Simulation summary

At the PW91 level, strontium aluminum niobate in P4/mmm shows a theoretical smallest direct gap of 1.149 eV. According to optB86b-vdW, InAlS3 in R3c has a theoretical smallest direct gap of 1.794 eV. Measurements on ZnI2 (I41/acd) find a band gap of 4.75 eV. According to r2SCAN+D4, ZnI2 in P42/nmc has a theoretical smallest direct gap of 2.898 eV. In the lab, MoO3 (orthorhombic alpha-MoO3, Pnma) shows a smallest direct gap of 3.2 eV (nanostructure, diffuse reflectance spectroscopy). At the PBE0 level, beta′-MoO3 in P21/c (+1% biaxial strain in the (001) plane) shows a theoretical smallest direct gap of 3.114 eV.